DFT results

Ti$_{2}$V$_{2}$AlN$_{3}$ in P6$_{3}$mc by GFN1-xTB (tight binding) → cell volume per atom 9.4 Å^3/atom
Li$_{2}$NbAsO$_{6}$ in R-3 by PBE → C$_{13}$ 95.90 GPa, C$_{33}$ 303.0 GPa, C$_{44}$ 130.5 GPa, ν$_{H}$ 0.201, aggregate compressional wave velocity V$_{P}$ 8.183 km/s, isotropic aggregate V$_{S}$ 5.006 km/s
ordered ReSSe$_{0.5}$Te$_{0.5}$ in P3m1 by LAK → magnetic moment 0.24 μB/atom
HfSnSi$_{2}$O$_{8}$ in I-4m2 by PBEsol → m$_{e}$* 0.39 mₑ
1T-ZrSe2 in P-3m1 by r²SCAN+D3(BJ) → ΔH$_{f}$ -1.58 eV atom⁻¹
CdCu$_{3}$O$_{4}$ in Cm by PET-OMat-S (machine-learned potential) → incompressibility 111 GPa
Li$_{2}$Co$_{3}$TaO$_{8}$ in R-3m, +1% uniaxial strain along [0001] by PBEsol → harmonic mean of the directional hole effective masses 2.528 mₑ, strain energy 0.519 meV/atom, uniaxial tensile stress (negative in compression) 2.023 GPa
rocksalt RbBr, -3% uniaxial strain along [001], other dimensions held by HSE06@PBE → theoretical energy band gap 5.50 eV [expt.: unstrained RbBr (rocksalt, Fm-3m): band gap 7.4 eV]
CrAu4 in I4/m, spins ferromagnetic by PBE → DOS within ~0.4 eV of E$_{F}$ 0.540 states/eV per atom, spin polarization around the Fermi energy 37.40 %, maximum spin magnetic moment on a single atom 3.548 Bohr magnetons [expt.: CrAu4 (Au4X structure, I4/m): ordered moment 3.2 μB (for Cr, literature magnetic measurement)]
ZnSiN$_{2}$ in R3m, -2% biaxial strain in the (0001) plane by PBE → theoretical energy band gap 0.72 eV
Ta5NbN6 in Cm, -3% uniaxial strain along [010] by PET-OMat-S (machine-learned potential) → strain energy 19.18 meV/atom, uniaxial tensile stress (negative in compression) -17.74 GPa
MoNbN in P3m1 by MACE-MPA-0 (machine-learned potential) → C$_{44}$ 14.91 GPa, ν$_{H}$ 0.440, aggregate compressional wave velocity V$_{P}$ 5.809 km/s, isotropic aggregate V$_{S}$ 1.896 km/s, θ$_{D}$ from the mean sound velocity 275.5 K
GeAsO3 in Fm-3m by SevenNet-l3i5 (machine-learned potential) → cell volume per atom 11.8 Å^3/atom
BeZnSeTe in P3m1, +1.5% biaxial strain in the (0001) plane, other dimensions held by PBE+D3(BJ) → strain energy 4.047 meV/atom, direction-averaged in-plane stress σ$_{ip}$ (positive for tension) 2.128 GPa
Li$_{3}$PS$_{4}$ in I-42m, +1.5% biaxial strain in the (110) plane, other dimensions held by GLLB-SC (remark: doubtful) → harmonic mean of the directional hole effective masses 1.740 mₑ
anatase TiO$_{2}$, +0.5% uniaxial strain along [110] by CHGNet 0.3.0 (machine-learned potential) → strain energy 0.099 meV/atom, uniaxial tensile stress (negative in compression) 0.524 GPa
A15 V$_{3}$Al, spins ferromagnetic by PBE → magnetic moment 0.23 μB/atom
Ag$_{2}$CdGeS$_{4}$ in Pmn2$_{1}$ by r2SCAN → mass density 4.778 g/cc, average nearest-neighbor distance ⟨d$_{NN}$⟩ 2.339 Å, a 7.793 Å, b-axis length 7.089 Å, cell length c 6.656 Å, average distance from the Ag site to its 4 nearest neighbors 2.549 Å [expt.: density 4.8334 g/cm³ (orthorhombic, Pmn2_1, X-ray density)]
ordered Hf$_{0.5}$Zr$_{0.5}$N in C2/m by PBEsol → DOS within ~0.2 eV of E$_{F}$ 0.314 states/eV per atom
ordered W$_{0.5}$Mo$_{0.5}$N in Pnnm by PBE (remark: doubtful: the cells may differ in a second way, such as a distortion that only some of them made, so their differences needn't come from the stated change) → mass density 12.62 g/cc, average nearest-neighbor distance ⟨d$_{NN}$⟩ 2.182 Å
ordered CuInS$_{1.5}$Se$_{0.5}$ in C2, -1% biaxial strain in the (001) plane by SevenNet-l3i5 (machine-learned potential) → cell volume per atom 22.4 Å^3/atom
AgAlSeS in I2$_{1}$2$_{1}$2$_{1}$ by PET-OMat-S+D3(BJ) (machine-learned potential) → ΔH$_{f}$ -0.69 eV atom⁻¹
HfWO$_{5}$ in Pm by PBEsol → cell volume per atom 12.8 Å^3/atom
Al2PAs in P3m1, -0.75% biaxial strain in the (0001) plane by MACE-MPA-0+D3(BJ) (machine-learned potential) → strain energy 1.359 meV/atom, direction-averaged in-plane stress σ$_{ip}$ (positive for tension) -1.371 GPa
ordered Sn$_{0.5}$Si$_{0.5}$O$_{2}$ in Cmmm by PBEsol+U → cell volume per atom 10.1 Å^3/atom
In2GaAlO6 in R3, -1% uniaxial strain along [0001] by SevenNet-l3i5 (machine-learned potential) → strain energy 0.679 meV/atom, uniaxial tensile stress (negative in compression) -1.955 GPa
WMoS3Se in P3m1, +1% biaxial strain in the (0001) plane by GFN1-xTB (tight binding) → cell volume per atom 18.0 Å^3/atom
Hg3ScC in No. 221 by PBEsol → DOS within ~0.2 eV of E$_{F}$ 0.514 states/eV per atom, G$_{H}$ 18.05 GPa, polycrystalline Young's modulus (Hill) 50.58 GPa, C$_{12}$ 61.90 GPa, C$_{44}$ 11.10 GPa
clinoenstatite (MgSiO$_{3}$) in P2$_{1}$/c by PBE → a 9.471 Å, b-axis length 8.947 Å, cell length c 5.238 Å, mass density 3.083 g/cc, average nearest-neighbor distance ⟨d$_{NN}$⟩ 1.709 Å, ∠(a, c) of the conventional cell 102.9 degrees [expt.: a = 9.619, b = 8.832, c = 5.177 Å (on the paper's own axes), density 3.18 g/cm³ (monoclinic)]
FeCo$_{2}$ in P-6m2, at 8 GPa by PBEsol (remark: doubtful) → cell volume per atom 9.8 Å^3/atom
RbFe$_{2}$Bi$_{2}$ in I4/mmm, spins alternating (001) planes by PBEsol → cell volume per atom 24.4 Å^3/atom
PtPdSi$_{2}$ in P2$_{1}$/m by PET-OMat-S (machine-learned potential) → cell volume per atom 15.2 Å^3/atom